Simulation summary

Q: What does GGA-PBE give for SnSeO5 (Pnma)?
A: The length of lattice vector a is 12.02 Å, the lattice constant b is 5.609 Å, the length of lattice vector c is 7.046 Å, the volumetric mass density is 3.884 g cm⁻³ and the mean nearest-neighbor separation is 1.734 Å.

Task: estimate the GGA-PBEsol result for Na2O (sodium oxide) (Pn-3m) (on the lattice of Ag2O).
Answer: computed smallest valence-to-conduction band gap at the same k-point 0.803 eV

Q: What does r²SCAN give for the potassium copper selenide KCu4Se3 (P4/mmm) (+2.4% uniaxial strain along [100], other dimensions held)?
A: The mean nearest-neighbor separation is 2.569 Å, the minimum distance from Cu to its nearest neighbors is 2.419 Å and the maximum first-shell Cu–neighbour separation r_max is 2.840 Å.

Q: What does HSE06@PBE give for KAuS5 (Ibam) (+1.2% shear strain between [010] and [001])?
A: The computed bandgap energy is 2.59 eV.

Q: What does rev-vdW-DF2 give for SnBr4 (P21/c)?
A: The volume is 35.9 Å^3/atom.
Measurements on SnBr4 (P21/c) find a volume of 38.96 Å³/atom (diffraction).

Task: estimate the GGA-PBEsol result for DyCo2Si2 (I4/mmm).
Answer: volume 14.1 Å^3/atom
As measured, it has a volume of 14.71 Å³/atom (diffraction).

Q: What does r²SCAN give for ordered Mg0.2Cd0.8O (R3m)?
A: The average electron effective mass is 0.10 mₑ.

Q: What does GGA-PBE give for Rb2Pb2H5Br (P4/mmm)?
A: The length of lattice vector a is 4.679 Å, the length of lattice vector c is 11.16 Å, the volumetric mass density is 4.556 g cm⁻³ and the mean nearest-neighbor separation is 2.535 Å.